Task: estimate the HSE06 result for rhombohedral Zn2Hg2CdTe5 (R3m, No. 160).
Answer: atomic volume 33 Å³ per atom

Experiment gives SnCo2Mn (Fm-3m) a volume of 13.57 Å³/atom (diffraction).
Q: What does HSEsol give for cubic SnCo2Mn (Fm-3m, No. 225)?
A: The atomic volume is 13 Å³ per atom.

When GaMg2 (P-62c) is measured, the volume is 20.15 Å³/atom (diffraction).
Q: What does PBEsol+D3 give for hexagonal GaMg2 (P6_3/mmc, No. 194)?
A: The atomic volume is 20 Å³ per atom.

Task: estimate the HSE06 result for tetragonal Ru5TaSi4 (P4/mmm, No. 123).
Answer: atomic volume 13 Å³ per atom